Calculated properties

CuGaSi2P4 (I-42m)
functional: DD-r²SCANH with spin-orbit coupling
computed band-gap energy: 1.13 eV

TaVSiO7 (P213)
functional: hybrid DFT (HSE06)
computed band-gap energy: 4.53 eV

PdSbO4 (P21212), (011) surface
functional: BEEF-vdW, on RPBE's structures
OH adsorption energy (BEEF-vdW): -0.11 eV
OOH adsorption energy (BEEF-vdW): 3.27 eV
BEEF-vdW adsorption energy difference (OH minus OOH): -3.38 eV

intermetallic La5Sn4 (Pnma)
functional: DFT (r2SCAN)
bulk modulus: 48 GPa

Ca3In2P4 (calcium indium phosphide) (C2/c)
functional: DFT (r2SCAN)
ΔE_f: -0.97 eV per atom

Y4C5 (yttrium carbide) (Pbam), (201)-oriented surface
functional: r²SCAN+rVV10
work function φ: 2.52 eV

Ti2VC3 (titanium vanadium carbide) (Immm), dilute solid solution of copper
functional: DFT (r2SCAN)
solution energy of Cu relative to its pure element: 2.88 eV
Cu solution enthalpy at saturation: 2.88 eV
relaxation volume of the Cu solute: 9.4 Å^3
solution enthalpy difference (at saturation minus from the element): 0.00 eV

LaAlN2 (P3121)
functional: DFT (r2SCAN)
shear modulus G: 86 GPa
Young's modulus: 217 GPa

Ca2Sc5O9 (calcium scandium oxide) (C2/m), (20-1)-oriented surface
functional: DFT (r2SCAN)
surface energy per unit area: 1.51 J m⁻²

Ga2S3 (P63cm)
functional: DFT (r2SCAN)
V/N: 28.4 Å^3/atom
measured: Ga2S3 (Cc): volume 21.34 Å³/atom (294 K, diffraction)

LiBiO3 (Pccn), (032) surface
functional: DFT (r2SCAN)
surface energy per unit area: 1.17 J m⁻²

CsGdI4 (cesium gadolinium iodide) (Pbcm)
functional: hybrid DFT (HSE06)
computed direct gap E_g^dir: 3.34 eV

ScZnPO (R-3m)
functional: DFT (r2SCAN)
mass per unit volume: 4.46 g/cm³
decomposition energy (negative if stable): 93 meV per atom
atomisation energy per atom: 4.84 eV per atom

Nb6O (P42/mnm), (001) surface
functional: DFT (r2SCAN)
surface energy per unit area: 2.04 J m⁻²

Rb3BiO3 (rubidium bismuth oxide) (P213)
functional: DFT (r2SCAN)
net magnetization: 0.00 Bohr magnetons per atom

B20 iron monosilicide, elements: metals
functional: DFT (PBEsol)
formation energy of the most stable exchange antisite pair: 2.70 eV

MgZr4C2N3 (Immm)
functional: DFT (r2SCAN)
shear modulus G: 171 GPa
Young's modulus: 410 GPa

TiTaN3 (titanium tantalum nitride) (C2/m), (20-1)-oriented surface
functional: r²SCAN+rVV10
VBM depth below vacuum: 7.15 eV

TiMo2B4 (titanium molybdenum boride) (Immm), (112)-oriented surface
functional: DFT (r2SCAN)
work function φ: 4.61 eV

BaCe2O4 (barium cerium oxide) (Cmcm)
functional: DFT (r2SCAN)
bulk modulus: 96 GPa

YScSe3 (yttrium scandium selenide) (Fddd)
functional: r²SCAN+rVV10
V/N: 26.0 Å^3/atom

MgInAl2AsSe4 (P1)
functional: r²SCAN+rVV10
ΔE_f: -0.92 eV per atom

BaLuCdPSe2 (Cmcm)
functional: r²SCAN+rVV10
bulk modulus: 51 GPa

Sc4ZrN4 (I4/m)
functional: DFT (r2SCAN)
V/N: 12.9 Å^3/atom

K2MgSbI (P4/nmm)
functional: DFT (r2SCAN)
ΔE_f: -1.11 eV per atom

Sn (Cmcm)
functional: r²SCAN+rVV10
ΔE_f: 0.10 eV per atom
measured: Sn (gray, Fd-3m): formation enthalpy -0.5 kcal/mol (298 K)

Sr2CdIrO6 (P21/c)
functional: DFT (r2SCAN)
maximum on-site magnetic moment: 1.18 μ_B
net magnetization: 0.00 T
energy by which FM order is favored over the best competing order: -15 meV per magnetic atom

Nb3Al2C (niobium aluminum carbide) (P4132)
functional: DFT (r2SCAN)
shear modulus G: 124 GPa
Young's modulus: 308 GPa

Ca4Ga6O12(O2) (Fmm2), (131)-oriented surface
functional: DFT (r2SCAN)
surface energy per unit area: 1.11 J m⁻²

Ga8Si48Te7 (R3m), (0001)-oriented surface
functional: r²SCAN+D4
surface energy per unit area: 0.11 J m⁻²

MoO3-II (P21/m)
functional: hybrid DFT (HSE06)
computed band-gap energy: 3.29 eV
measured: MoO3 (Pnma): band gap 2.8 eV (powder, diffuse reflectance)

ZrAl2Ge (zirconium aluminum germanide) (I4/mmm), (112)-oriented surface
functional: DFT (r2SCAN)
work function φ: 4.27 eV